Simulation summary

Mn1 O4 Ti2 (space group No. 44) was studied in PET-OMat-S (machine-learned potential), where its volume equals 11.6 Å³/atom.

rocksalt PbTe was studied in GFN1-xTB (tight binding), where its shear modulus (Hill average) equals 49.60 GPa, its Young's modulus (Hill average) equals 127.0 GPa, its elastic constant C11 equals 319.0 GPa, its elastic constant C12 equals -15.06 GPa, its elastic constant C44 equals 14.91 GPa and its Poisson's ratio (Hill average) equals 0.280. Experiment gives it a shear modulus of 22 GPa (cubic, polycrystal, 293 K), a Young's modulus of 58 GPa, a C11 of 108 GPa (NaCl structure, single crystal, 298 K, ultrasonic), a C12 of 7.7 GPa (altaite, 298 K), a C44 of 13.43 GPa (altaite, 298 K) and a Poisson's ratio of 0.26.

WMo6 (space group Fmmm) was studied in EAM (force field), where its lowest optical phonon at the zone centre (negative if imaginary) equals 62.33 cm⁻¹.

Within PBEsol, cubic perovskite PbSnO3 (space group No. 221) is found to have a volume of 13.5 Å³/atom. Experiment gives PbSnO3 (Fd-3m) a volume of 15.39 Å³/atom (diffraction).

Within PBEsol, ordered Hf0.25Zr0.75Se2 (space group No. 215) is found to have a calculated smallest direct gap of 0.419 eV.

Al1 As6 In5 (space group No. 8) was studied in SCAN, where its calculated smallest direct gap equals 0.323 eV.

Within HSE06@PBE, ordered W0.25Mo0.75SSe (space group No. 156) ([11-20] axis strained uniaxially by +3%) is found to have a calculated smallest direct gap of 1.471 eV.

Within PBEsol, Ca3 Cd1 O4 (space group No. 65) (ε = -1.5% along [100], all other strain components zero) is found to have an energy relative to the unstrained cell of 2.280 meV/atom and a uniaxial stress, positive in tension of -3.301 GPa.

Within PET-OMAD-S (machine-learned potential), Al6 Cu1 Ru5 (space group No. 65) ([001] axis strained uniaxially by -1.2%) is found to have a volume of 13.1 Å³/atom.

A sheet of Mn2PBiS6 was studied in PBE, where its density of states within about 0.2 eV of the Fermi level equals 0.359 states/eV per atom, its spin polarisation near the Fermi level equals 96.68 % and its largest spin moment on one atom equals 3.692 μB.

rocksalt PbSe (space group No. 225) was studied in rev-vdW-DF2, where its calculated band gap equals 0.34 eV. Experiment gives it a band gap of 0.27 eV (cubic, 300 K).

Within r2SCAN, GaAl4As5 (space group Cm) (-2% uniaxial strain along [001]) (remark: doubtful) is found to have a mean electron effective mass of 0.32 m_e.

Mg1 Sc2 Ti1 (space group No. 25) (at p = 8 GPa) was studied in PET-OMat-S (machine-learned potential), where its volume equals 19.6 Å³/atom.

Within LDA, Cu3 Ni1 (space group No. 139) is found to have a volume of 10.8 Å³/atom.

Cu2 O1 (space group No. 224) was studied in MS2, where its hole mass (harmonic mean over directions) equals 0.355 m_e. In the lab, Cu2 O1 (Pn-3m) shows a hole mass of 0.58 m_e (cuprite).

Within PBE, Al1 N2 Y1 (space group No. 156) is found to have a formation energy of -1.24 eV/atom.